DFT results

compound, symmetry, case, method, remark, ΔH_f [eV/atom], measured
Ba1 O4 Sr3, "Cmmm, #65", -, HSE06, doubtful: it includes the strain energy of another functional's geometry, -2.73, -
CrAs2, Pnnm, -, r2SCAN, not the ground state, -0.24, -
tetragonal U3Si, -, -, PBEsol, -, -0.24, formation enthalpy = -100 kJ/mol (fluorine bomb calorimetry)
Fe1 Mn1, "P-6m2, #187", "P-6m2-ordered, unlike-pair fraction 56%", PBEsol, -, 0.04, -
BaYSe2F, P4/mmm, -, r2SCAN, -, -2.88, -
Mn6 Si1 V5, "Cmmm, #65", -, PBEsol, -, -0.40, -
Ga1 In1 Se2 Te1, "Cm, #8", -, LDA, doubtful: it includes the strain energy of another functional's geometry, -0.38, -
Cu6MnO8, Fm-3m, -, LDA, doubtful: it includes the strain energy of another functional's geometry, -0.97, -
RuCu2Al4, Cmmm, -, MS2, doubtful: it includes the strain energy of another functional's geometry, -0.39, -
Mg1 Na2 S1 Se3 Sn1, "Cm, #8", -, PET-OMAD-S (machine-learned potential), -, -0.86, -
Al3 Rh3 Si1, "R-3m, #166", -, optB86b-vdW, doubtful: it includes the strain energy of another functional's geometry, -0.77, -
Ni1 Ta1 Te5, "Cmcm, #63", -, r2SCAN, doubtful: it includes the strain energy of another functional's geometry, -0.32, -
Se8 Sn3 W1, "P2/m, #10", -, rev-vdW-DF2, -, -0.30, -
Ba1 Bi2 Co1, "Cmcm, #63", FM state, N12, doubtful: it includes the strain energy of another functional's geometry, -0.33, -
Y2Ag4In3, P-3m1, -, PBEsol, -, -0.34, -
Be4 Mg2 Se1 Te5, "Cm, #8", -, PET-OMAD-S (machine-learned potential), -, -0.53, -